Calculations on Cl3 Cu1 I1 Ni1 in No. 1 with DFT (LDA) (remark: not the ground state; doubtful: it includes the strain energy of another functional's geometry) yield a formation energy per atom of -0.54 eV/atom.

Calculations on Al2 As1 Ga4 N5 in No. 8 with PET-OMAD-S (machine-learned potential) yield a lowest zone-center optical phonon frequency (negative if imaginary) of 93.10 1/cm.

With LAK, we obtain for Ag2MnSO6 in R3 a theoretical band gap of 1.54 eV.

Calculations on the V-Au compound VAu2 in No. 71 with PET-OMat-S (machine-learned potential) (remark: not the ground state; doubtful: it relaxed to a cell whose proportions differ from the given one's by over 8%) yield an average volume per atom of 16.8 Å³/atom. In the lab, VAu2 (Cmcm) shows a volume of 15.93 Å³/atom (diffraction).

With evGW0@PBEsol, we obtain for ordered In0.75Ga0.25Se in No. 160 a theoretical band gap of 1.15 eV.

With DFT (LDA), we obtain for a sheet of Sb2S3 (+1.6% uniaxial strain along a shortest lattice vector) an electron affinity of 4.55 eV.

With revTPSS, we obtain for Hf4BC3 in Pm-3m an average volume per atom of 12.6 Å³/atom.

With DFT-PBEsol, we obtain for ordered W1.5Mo1.5Pt in No. 115 (-2.4% biaxial strain in the (001) plane) a density of states within about 0.2 eV of the Fermi energy of 0.789 states/eV per atom, a total energy per atom referenced to zero strain of 18.38 meV atom⁻¹ and a ⟨σ_∥⟩ (tension positive) of -8.172 GPa.

With GFN1-xTB (tight binding), we obtain for ordered Zr0.75Ti0.25Se2 in No. 65 (+1.5% uniaxial strain along [010]) a total energy per atom referenced to zero strain of 1.891 meV atom⁻¹ and a uniaxial stress (tension positive) of 1.675 GPa.

Calculations on C26H10F2N4S2 in No. 2 (at 2 GPa) with LAK (remark: doubtful) yield a harmonic average of the effective mass of holes over crystal directions of 1.478 m₀.

With DFT-PBEsol, we obtain for Lu3 N9 O1 Si5 in No. 57 a lowest zone-center optical phonon frequency (negative if imaginary) of 27.68 1/cm, an average ε_∞ of 5.122 and a directionally averaged long-wavelength refractive index of 2.263.

With PBEsol+DMFT, we obtain for the calcium yttrium iron oxide CaYFe2O5 in No. 123 a largest persistent d-electron local moment in the paramagnet of 4.098 Bohr magnetons and a max. instantaneous d moment of 4.165 Bohr magnetons.